First-principles data

Ag2CuS2 (P21/c), under an applied pressure of 16 GPa; GGA-PBEsol; longest distance from Cu to its first shell of neighbours: 2.255 Å; change in volume: -17.38 %
Ag3Se4Zr (Fmm2); GGA-PBEsol; calculated band gap: 0.00 eV
CuSeTl (P63/mmc); LDA; energy of formation: -0.18 eV/atom; vs experiment: CuSeTl (P4/nmm): formation enthalpy -81.37 kJ/mol (298 K, EMF of cells with a Cu+ solid electrolyte)
Fe4Mo3NbTi4 (P2/m), under an applied pressure of 8 GPa; r²SCAN; volume: 14.1 Å³/atom